Calculated properties

[DFT-r2SCAN] AgAuCuSn in P3m1: lattice parameter a = 4.222 Å, c lattice constant = 5.102 Å, calculated density = 10.27 g/cm3, average nearest-neighbor distance = 2.595 Å, shortest Ag nearest-neighbour distance = 2.658 Å, largest Ag–ligand distance in the first coordination shell = 2.849 Å
[DFT-r2SCAN] rock-salt GeSe: lattice parameter a = 5.619 Å, calculated density = 5.676 g/cm3, average nearest-neighbor distance = 2.810 Å, shortest Se nearest-neighbour distance = 2.810 Å, largest Se–ligand distance in the first coordination shell = 2.810 Å; vs measured: a = 5.73 Å (high-temperature cubic B1); GeSe (orthorhombic, Pnma): density 5.6 g/cm³ (298 K)
[DFT-PBE] lithium gallium sulfide (LiGaS2) in P3m1: lattice parameter a = 3.911 Å, c lattice constant = 19.39 Å, calculated density = 2.730 g/cm3, average nearest-neighbor distance = 2.300 Å; vs measured: LiGaS2 (Pna21): density 2.94 g/cm³ (calculated X-ray density)
[DFT-PBE] NiKP3O9 in R3: lattice parameter a = 10.20 Å, c lattice constant = 7.085 Å, calculated density = 2.611 g/cm3, average nearest-neighbor distance = 1.659 Å, shortest P nearest-neighbour distance = 1.501 Å, largest P–ligand distance in the first coordination shell = 1.636 Å; vs measured: a = 10.09, c = 6.975 Å
[DFT-PBE] scandium indium aluminum oxide (ScIn2AlO6) in Cm, uniaxially strained by +1% along [100]: lattice parameter a = 13.24 Å, unit-cell edge length b = 3.266 Å, c lattice constant = 6.226 Å, calculated density = 5.020 g/cm3, average nearest-neighbor distance = 1.958 Å, shortest In nearest-neighbour distance = 2.013 Å
[DFT-PBEsol] B2NP in P3m1, uniaxially strained by -1% along [1-100]: lattice parameter a = 2.856 Å, c lattice constant = 4.857 Å, calculated density = 3.205 g/cm3, average nearest-neighbor distance = 1.681 Å, shortest P nearest-neighbour distance = 1.837 Å, largest P–ligand distance in the first coordination shell = 1.975 Å
[DFT-PBEsol] indium gallium nitride (In5GaN6) in P3m1: lattice parameter a = 3.477 Å, c lattice constant = 16.95 Å, calculated density = 6.807 g/cm3, average nearest-neighbor distance = 2.099 Å
[DFT-r2SCAN] Rb2AgSbCl6 in Fm-3m: lattice parameter a = 10.61 Å, calculated density = 3.410 g/cm3, average nearest-neighbor distance = 2.863 Å, shortest Ag nearest-neighbour distance = 2.668 Å, largest Ag–ligand distance in the first coordination shell = 2.668 Å
[DFT-PBEsol] Ga3AlN4 in Cm, +1.5% uniaxial strain along [001]: lattice parameter a = 11.67 Å, unit-cell edge length b = 3.150 Å, c lattice constant = 5.559 Å, calculated density = 5.404 g/cm3, average nearest-neighbor distance = 1.925 Å, shortest Ga nearest-neighbour distance = 1.940 Å
[DFT-PBEsol] ordered Cu2Sb0.5As0.5 in P4mm: lattice parameter a = 3.867 Å, c lattice constant = 5.947 Å, calculated density = 8.420 g/cm3, average nearest-neighbor distance = 2.506 Å
[DFT-PBEsol] L10 FePd in P4/mmm, spins ferromagnetic: lattice parameter a = 2.662 Å, c lattice constant = 3.716 Å, calculated density = 10.23 g/cm3, average nearest-neighbor distance = 2.645 Å; vs measured: FePd (L1_0, P4/mmm): a = 2.73, c = 3.73 Å (small primitive tetragonal cell)
[DFT-r2SCAN] Ge2Si in I-4m2, (001)-plane biaxial strain: +1%: lattice parameter a = 3.991 Å, c lattice constant = 16.62 Å, calculated density = 4.349 g/cm3, average nearest-neighbor distance = 2.422 Å, shortest Ge nearest-neighbour distance = 2.415 Å, largest Ge–ligand distance in the first coordination shell = 2.453 Å
[DFT-PBEsol] ordered NiP0.5As0.5 in C2/m: lattice parameter a = 11.48 Å, unit-cell edge length b = 3.490 Å, c lattice constant = 6.058 Å, calculated density = 7.139 g/cm3, average nearest-neighbor distance = 2.290 Å, cell angle beta (conventional cell) = 121.1 deg
[DFT-r2SCAN] ruthenium cobalt nickel silicide (RuCo2NiSi8) in C2/m: lattice parameter a = 12.75 Å, unit-cell edge length b = 3.787 Å, c lattice constant = 6.639 Å, calculated density = 5.280 g/cm3, average nearest-neighbor distance = 2.305 Å, cell angle beta (conventional cell) = 99.75 deg
[rev-vdW-DF2] AlBN2 in P-62m: lattice parameter a = 4.895 Å, c lattice constant = 6.431 Å, calculated density = 2.456 g/cm3, average nearest-neighbor distance = 1.557 Å
[DFT-PBE] rhodium cobalt arsenide (RhCoAs) in Pnma, uniaxially strained by +3.6% along [010]: lattice parameter a = 5.861 Å, unit-cell edge length b = 3.924 Å, c lattice constant = 6.949 Å, calculated density = 9.842 g/cm3, average nearest-neighbor distance = 2.343 Å, shortest As nearest-neighbour distance = 2.290 Å; vs measured: RhCoAs (Pnma): a = 5.918, b = 3.746, c = 7.029 Å (diffraction, on the paper's own axes)
[DFT-PBE] Fe4CoPtNi4 in Pm, +4.5% biaxial strain in the (001) plane: lattice parameter a = 4.599 Å, unit-cell edge length b = 2.695 Å, c lattice constant = 10.20 Å, calculated density = 9.443 g/cm3, average nearest-neighbor distance = 2.503 Å, shortest Ni nearest-neighbour distance = 2.481 Å
[DFT-PBEsol] CsRbBr2 in P-3m1: lattice parameter a = 4.834 Å, c lattice constant = 8.548 Å, calculated density = 3.631 g/cm3, average nearest-neighbor distance = 3.483 Å
[DFT-PBE] ordered Cd0.2Zn0.8O in R3m: lattice parameter a = 3.326 Å, c lattice constant = 41.42 Å, calculated density = 5.698 g/cm3, average nearest-neighbor distance = 2.012 Å
[DFT-PBEsol] Cs2ZrCl3Br3 in R3m, at 3 GPa: lattice parameter a = 7.135 Å, c lattice constant = 17.37 Å, calculated density = 4.574 g/cm3, average nearest-neighbor distance = 2.737 Å, ⟨d⟩ from the Zr site to its 6 NNs = 2.519 Å
[rev-vdW-DF2] ordered GeS0.25Se0.25Te0.5 in Pm, under 3 GPa pressure (remark: doubtful): lattice parameter a = 4.352 Å, c lattice constant = 10.82 Å, largest Te–ligand distance in the first coordination shell = 2.795 Å
[rev-vdW-DF2] MoTiSeTe3 in P3m1: lattice parameter a = 3.546 Å, c lattice constant = 13.76 Å, calculated density = 6.710 g/cm3, average nearest-neighbor distance = 2.698 Å, shortest Se nearest-neighbour distance = 2.581 Å, largest Se–ligand distance in the first coordination shell = 2.581 Å
[DFT-PBEsol] Fe4CoNi3 in I4/mmm: lattice parameter a = 4.964 Å, c lattice constant = 6.978 Å, calculated density = 8.855 g/cm3, average nearest-neighbor distance = 2.474 Å
[DFT-PBE] CoAuAs2S2 in P21, +1.5% biaxial strain in the (010) plane: lattice parameter a = 5.965 Å, unit-cell edge length b = 5.849 Å, c lattice constant = 6.053 Å, calculated density = 7.389 g/cm3, average nearest-neighbor distance = 2.378 Å, shortest As nearest-neighbour distance = 2.337 Å
[DFT (LDA)] Fe2CoNi intermetallic in Pmmm: lattice parameter a = 2.414 Å, unit-cell edge length b = 3.435 Å, c lattice constant = 4.836 Å, calculated density = 9.498 g/cm3, average nearest-neighbor distance = 2.387 Å, shortest Fe nearest-neighbour distance = 2.362 Å
[DFT-PBEsol] hafnium molybdenum nitride (HfMoN2) in P-6m2: lattice parameter a = 3.606 Å, c lattice constant = 4.382 Å, calculated density = 10.18 g/cm3, average nearest-neighbor distance = 2.082 Å, shortest Hf nearest-neighbour distance = 2.082 Å, largest Hf–ligand distance in the first coordination shell = 2.191 Å
[DFT-PBE] TlGaBi2 intermetallic in P4/mmm, under 6 GPa pressure: lattice parameter a = 4.686 Å, c lattice constant = 4.804 Å, calculated density = 10.89 g/cm3, average nearest-neighbor distance = 3.314 Å, shortest Tl nearest-neighbour distance = 3.314 Å, largest Tl–ligand distance in the first coordination shell = 3.356 Å
[DFT-PBEsol] Li2TaNbO6 in R-3, +3% uniaxial strain along [11-20]: lattice parameter a = 5.195 Å, c lattice constant = 13.59 Å, calculated density = 5.923 g/cm3, average nearest-neighbor distance = 1.986 Å, shortest Nb nearest-neighbour distance = 1.974 Å, largest Nb–ligand distance in the first coordination shell = 1.997 Å
[DFT-PBE] A15 PbV3, uniaxially strained by +0.8% along [111]: lattice parameter a = 5.021 Å, calculated density = 9.448 g/cm3, average nearest-neighbor distance = 2.584 Å, shortest V nearest-neighbour distance = 2.511 Å, largest V–ligand distance in the first coordination shell = 3.105 Å, mean transverse strain ε_trans = -0.392 %; vs measured: unstrained PbV3 (Pm-3n): a = 4.937 Å (diffraction)
[DFT (LDA)] aluminum indium antimonide (Al5InSb6) in P31m: lattice parameter a = 7.546 Å, c lattice constant = 7.178 Å, calculated density = 4.599 g/cm3, average nearest-neighbor distance = 2.661 Å, shortest Sb nearest-neighbour distance = 2.637 Å, largest Sb–ligand distance in the first coordination shell = 2.795 Å
[DFT-PBEsol] Pt2NiAg2Cu7 intermetallic in Pmmm, (001)-plane biaxial strain: -1.2%: lattice parameter a = 3.570 Å, unit-cell edge length b = 3.748 Å, c lattice constant = 11.39 Å, calculated density = 12.09 g/cm3, average nearest-neighbor distance = 2.561 Å, shortest Cu nearest-neighbour distance = 2.536 Å
[PBE+U] cesium lanthanum chromium oxide (CsLaCrO4) in P4/nmm: lattice parameter a = 3.960 Å, c lattice constant = 14.50 Å